crystal, space group, measured, method, V/N [A^3/atom]
BaCl2, P-62m, BaCl2 (Fm-3m): volume = 32.95 Å³/atom (diffraction), r2SCAN+rVV10, 28.8
MgCoP4O12, No. 15, -, r2SCAN+U, 11.8